Benchmark for Al2SiO5 (Pnnm)

Transverse speed of sound: calculated: r2SCAN 5.58 km/s | lab: 5.651 km/s (andalusite, single crystal, Voigt average of single-crystal stiffnesses, Brillouin scattering); 5.65 km/s (Voigt average of Brillouin elastic constants of Vaughan and Weidner); 5.611 km/s (andalusite, single crystal, 298 K, Hill average from single-crystal elastic constants, Brillouin scattering); 5.572 km/s (andalusite, single crystal, Reuss average of single-crystal stiffnesses, Brillouin scattering)
Density: calculated: PBE 3.05 g/cm³; PBEsol 3.122 g/cm³; HSE06 3.15 g/cm³; r2SCAN 3.15 g/cm³; r2SCAN+rVV10 3.17 g/cm³ | lab: 3.145 g/cm³ (andalusite, single crystal, 298 K); 3.2 g/cm³ (andalusite, 293 K)
Band gap: calculated: PBE 4.84 eV; LDA (VWN) 4.88 eV; r2SCAN 5.67 eV; PBE0@PBE 7.61 eV; TASK 7.66 eV; DD-PBE0 8.70 eV; mBJ 7.12 eV; HSE06 6.83 eV; mBEEF 5.79 eV; GW (G₀W₀@r2SCAN) 8.40 eV; GW (G₀W₀@HSE06) 8.20 eV; PBEsol 4.87 eV; evGW@r2SCAN 8.46 eV; LAK 5.52 eV | lab: 9.2 eV (andalusite, 300 K, normal-incidence specular reflectance)